Compound & Symmetry & System & Method & Result & measured \\
\hline
monoclinic EuCa$_{9}$Mg$_{5}$As$_{10}$ & Cm & - & PBE+U & energy of formation -1.07 eV per atom & - \\
monoclinic Mg$_{5}$Zn$_{2}$O$_{7}$ & C2/m & under biaxial strain of -1.5% in the (100) plane & MACE-MPA-0+D3(BJ) (machine-learned potential) & energy relative to the unstrained cell 4.816 meV/atom; mean in-plane stress, positive in tension -5.526 GPa & - \\
TiGe2 & Immm & - & DFT (PBE) & density of states at the Fermi level 0.606 states/eV per atom; mean Fermi velocity 5.660 10⁵ m/s & - \\
orthorhombic HfVAsP & Imm2 & fixed TaVAsP cell & DFT (PBE) & calculated band gap 0.00 eV & - \\
tetragonal MgSn$_{3}$Cd$_{2}$O$_{6}$ & P4mm & at p = 4.5 GPa & HSE06@PBE & calculated band gap 0.60 eV & - \\
tetragonal ordered InP$_{0.5}$As$_{0.5}$ & P-4m2 & under biaxial strain of -2% in the (100) plane & GFN1-xTB (tight binding) & energy relative to the unstrained cell 6.062 meV/atom; mean in-plane stress, positive in tension -1.768 GPa & - \\
rhombohedral Na$_{5}$F$_{3}$Cl$_{2}$ & R-3m & at p = 3 GPa & DFT-LDA & mean electron mass 0.51 electron masses & - \\
orthorhombic potassium metaarsenite & Pbcm & under biaxial strain of +1% in the (100) plane & PW91 & volume 19.8 Å³ per atom & unstrained KAsO2 (Pbcm): volume 18.03 Å³/atom (diffraction) \\
CaNi3Ge7 & R-3c & - & DFT (PBE) & lattice constant a 7.870 Å; lattice constant c 20.08 Å & - \\
AgCoO2 & R-3m & +1.5% uniaxial strain along [0001] & DFT (PBE) & energy relative to the unstrained cell 2.051 meV/atom; uniaxial stress, positive in tension 3.768 GPa & - \\
cubic palladium diselenide & Pa-3 & - & r2SCAN meta-GGA & lowest optical phonon at the zone centre (negative if imaginary) 72.12 cm⁻¹ & - \\
hexagonal titanium(IV) oxide & P6$_{2}$22 & sheared by +4.5% between the [1-100] and [11-20] axes & GLLB-SC & calculated smallest direct gap 5.931 eV & unstrained TiO2 (anatase, I41/amd): smallest direct gap 3.98 eV (experiment quoted from earlier work) \\